Q: What does PBE0 give for Tl$_{6}$SeI$_{4}$ in #128?
A: The theoretical bandgap is 2.9 eV.
Measurements on it find an optical gap of 1.86 eV (at an unstated temperature).